DFT results

Within GGA-PBEsol, In2GaAlSe6 (space group P-6m2, hexagonal) is found to have a density of 5.472 g/cm³, a mean distance to the nearest neighbour of 2.565 Å, a lattice constant a of 4.170 Å, a lattice constant c of 16.12 Å and a mean distance from the Se site to its first shell of neighbours of 2.602 Å.

C11b tungsten disilicide (-2.25% biaxial strain in (100), no Poisson relaxation) was studied in GGA-PBE (remark: without LO-TO splitting), where its highest zone-center phonon equals 476 cm-1. In the lab, WSi2 (I4/mmm) shows a highest zone-centre phonon of 450 cm⁻¹ (film, Raman scattering).

Sn2GeSiO8 (space group Cmm2, orthorhombic) ((010)-plane biaxial strain: -1.2%) was studied in GGA-PBE, where its hole mass (harmonic mean over directions) equals 1.627 m_e.

Within GGA-PBE, LaYCo4P4 (space group C2/m) (-2% biaxial strain in the (001) plane) is found to have a density of states within about 0.2 eV of the Fermi level of 0.458 states/eV per atom, a spin polarisation near the Fermi level of -0.87 %, a largest spin moment on one atom of 0.720 μB and a mean in-plane stress, positive in tension of -6.067 GPa.